First-principles data

Formula & Space group & Case & expt. & Method & Remark & Atomic volume [Å^3/atom] \\
\hline
ordered ZnS0.5Se0.5 & Pmn2_1 & - & - & revPBE & - & 23.1 \\
LaPtIn & P-62m & - & - & GGA-PBE & - & 24.3 \\
LiRuGa2 & Fm-3m & - & volume = 14.03 Å³/atom (diffraction) & PW91 & - & 14.0 \\
LiBaLaTeO6 & F-43m & under 16 GPa pressure & - & r2SCAN meta-GGA & - & 11.5 \\
ordered Ge0.5Si2.5N4 & I-4 & -2% strain applied along the [110] axis & - & GGA-PBEsol & - & 9.8 \\
manganese disulfide (MnS2) & Pnma & - & MnS2 (Pa-3): volume = 18.76 Å³/atom (diffraction) & PET-OMat-S (machine-learned potential) & doubtful: it relaxed to a cell whose proportions differ from the given one's by over 8% & 17.4 \\
α-NbPd3 & - & biaxially strained by +2.4% in the (100) plane & unstrained NbPd3 (I4/mmm): volume = 15.01 Å³/atom (diffraction) & r2SCAN meta-GGA & - & 15.6 \\
SnZr2CGe2 & P3m1 & - & - & GGA-PBEsol & - & 22.6 \\
Zn7Se2Te5 & R3m & - & - & PET-OMat-S (machine-learned potential) & - & 27.9 \\
PbSrTi2O6 & P4mm & +1.5% strain applied along the [110] axis & - & rVV10 & - & 12.6 \\
germanium disulfide (GeS2) & P4_2/nmc & - & GeS2 (I-42d): volume = 22.88 Å³/atom (diffraction) & PET-MAD-S 1.6+D3(BJ) (machine-learned potential) & - & 22.4 \\
niobium iron antimonide (NbFeSb) & F-43m & - & - & WC & - & 17.1 \\